Simulation summary

When UIr2Si2 in I4/mmm is calculated with r2SCAN meta-GGA, the largest atomic moment is 2.30 μB, the magnetisation is 0.00 T, the size of the spin polarisation at Fermi level is 0.0 % and the lead of parallel spins over the best other order is -129 meV per magnetic atom. Experiment gives UIr2Si2 (P4/nmm) an ordered moment of 0.1 μB (for U, neutron diffraction). When Rb3GdO3 in C2/m is calculated with r2SCAN meta-GGA, the largest atomic moment is 6.77 μB, the magnetisation is 0.00 T and the lead of parallel spins over the best other order is -1 meV per magnetic atom. When CeNiGe in I41md is calculated with r2SCAN meta-GGA, the largest atomic moment is 0.78 μB, the magnetisation is 0.16 T and the size of the spin polarisation at Fermi level is 51 %. We ran r²SCAN+U on MnV2O7 in C2/m and found that its largest atomic moment is 2.23 μB, its magnetisation is 0.00 T and its lead of parallel spins over the best other order is -195 meV per magnetic atom. We ran r2SCAN meta-GGA on Gd3O4F in I-4m2 (remark: the magnetic order is undecided) and found that its largest atomic moment is 6.87 μB, its magnetisation is 0.63 T and its lead of parallel spins over the best other order is -4 meV per magnetic atom. We ran r²SCAN+rVV10 on Ti5Rh4Pb2 in I4/mmm and found that its largest atomic moment is 0.77 μB, its magnetisation is 0.16 T, its size of the spin polarisation at Fermi level is 2 % and its lead of parallel spins over the best other order is 0.2 meV per magnetic atom. When CaRh2Sb in Fm-3m is calculated with r2SCAN meta-GGA, the largest atomic moment is 0.46 μB, the magnetisation is 0.15 T, the size of the spin polarisation at Fermi level is 41 % and the lead of parallel spins over the best other order is 21 meV per magnetic atom. We ran GGA-PBE on Y3Pb in Pm-3m and found that its largest atomic moment is 0.30 μB, its magnetisation is 0.14 T, its size of the spin polarisation at Fermi level is 8 % and its lead of parallel spins over the best other order is 4 meV per magnetic atom. We ran r²SCAN+U on MnVO5 in Cm (remark: the magnetic order is undecided) and found that its largest atomic moment is 1.74 μB, its magnetisation is 0.26 T and its lead of parallel spins over the best other order is 2 meV per magnetic atom. When Ni2ZrTe4 in P-3m1 is calculated with r²SCAN+rVV10, the largest atomic moment is 0.47 μB, the magnetisation is 0.00 T, the size of the spin polarisation at Fermi level is 0.0 % and the lead of parallel spins over the best other order is -10.5 meV per magnetic atom. We ran r2SCAN meta-GGA on cubic perovskite SrMnO3 and found that its largest atomic moment is 2.39 μB, its magnetisation is 0.00 T and its lead of parallel spins over the best other order is -107 meV per magnetic atom. Experiment gives SrMnO3 (Pm-3m) an ordered moment of 2.6 μB (for Mn, 77 K, neutron diffraction). We ran r2SCAN meta-GGA on GdCu4Al8 in I4/mmm and found that its largest atomic moment is 7.14 μB, its magnetisation is 0.00 T, its size of the spin polarisation at Fermi level is 0.0 % and its lead of parallel spins over the best other order is -5 meV per magnetic atom. We ran r2SCAN meta-GGA on RbCoO2 in I-42d and found that its largest atomic moment is 2.54 μB, its magnetisation is 0.00 T and its lead of parallel spins over the best other order is -287 meV per magnetic atom. We ran r2SCAN meta-GGA on cubic SrVO3 in Pm-3m and found that its largest atomic moment is 0.82 μB, its magnetisation is 0.21 T, its size of the spin polarisation at Fermi level is 99 % and its lead of parallel spins over the best other order is 4.2 meV per magnetic atom. We ran r2SCAN meta-GGA on GdCuO2 in R-3m and found that its largest atomic moment is 6.86 μB, its magnetisation is 0.00 T and its lead of parallel spins over the best other order is -4 meV per magnetic atom. When ThRuSi in P4/nmm is calculated with GGA-PBE, the largest atomic moment is 0.04 μB, the magnetisation is 0.02 T and the size of the spin polarisation at Fermi level is 37 %.